[r²SCAN] beta-magnesium chloride [No. 164]: calculated Eg = 6.18 eV; vs measured: MgCl2 (R-3m): band gap 9.2 eV
[r²SCAN] HfTi3Si4 [No. 47]: calculated Eg = 0.00 eV
[HSE06@PBE] cubic spinel zinc indium sulfide: calculated Eg = 2.05 eV; vs measured: band gap 2.4 eV (spinel, 80 K, photoluminescence and resonant Raman)
[GGA-PBE] GeTiO4 [Cmmm], (100) surface, 13.0 Å film: calculated Eg = 1.62 eV
[HSE] NaAgO [F-43m]: calculated Eg = 0.17 eV
[PBE+D3(BJ)] HfSn2Se6 [No. 12], nanosheet, 2L: calculated Eg = 0.27 eV
[RPBE] MnP-type nickel monosilicide, (100) slab, film thickness 7.7 Å: calculated Eg = 0.00 eV; vs measured: bulk NiSi (Pnma): band gap 0 eV (a metal, no gap)
[GGA-PBEsol] SrPbSiGeO6 [Pmmm]: calculated Eg = 0.40 eV
[optB88-vdW] MoGeSi [No. 63]: calculated Eg = 0.00 eV
[AM05] Ge3Si3N8 [No. 166]: calculated Eg = 1.58 eV
[r2SCAN+rVV10] YCo2Ge2 [No. 139], (100) slab, film thickness 5.9 Å: calculated Eg = 0.00 eV
[HSE06@PBE] BiSbSe2Te [No. 160], nanosheet, 3L: calculated Eg = 0.85 eV; vs measured: bulk BiSbSe2Te (alloy, R-3m): band gap 0.26 eV (5 K, onset of infrared transmittance)
[HSE06@PBE] SnSiO4 [P-421m], (100) surface, 4.5 Å film: calculated Eg = 4.31 eV
[HSE06@PBE] BiSbSeTe2 [R3m], sheet, 1 layer: calculated Eg = 1.13 eV
[DFT-LDA] nickel monoaluminide (NiAl), (001)-oriented slab, slab thickness of about 10 Å, indexed in the ordered cell, Al atoms nearest the surface replaced with Ge: calculated Eg = 0.00 eV
[PBEsol+D3(BJ)] Ga2NP [P3m1]: calculated Eg = 0.00 eV